With PBE, we obtain for CaNi4Ga2 (P42/mnm) (compare: mixture) a V_atom (PBE) of 14.51 Å³/atom and a formation energy (DFT-PBE) of -0.359 eV per atom.
With PBE, we obtain for LiZn2GaO4 (Pc) (compare: mixture) a V_atom (PBE) of 11.71 Å³/atom and a formation energy (DFT-PBE) of -1.719 eV per atom.
Calculations on rock-salt YTe (Fm-3m) (compare: structure) with PBE yield a V_atom (PBE) of 29.33 Å³/atom and a formation energy (DFT-PBE) of -1.321 eV per atom. Experiment gives it a volume of 28.30 Å³/atom (diffraction).
With PBE, we obtain for LuRe2BC (Cmcm) (compare: mixture) a V_atom (PBE) of 13.26 Å³/atom and a formation energy (DFT-PBE) of -0.368 eV per atom.
Calculations on Ti7N8 (Fm-3m) (compare: mixture) with PBE yield a V_atom (PBE) of 9.98 Å³/atom and a formation energy (DFT-PBE) of -1.589 eV per atom.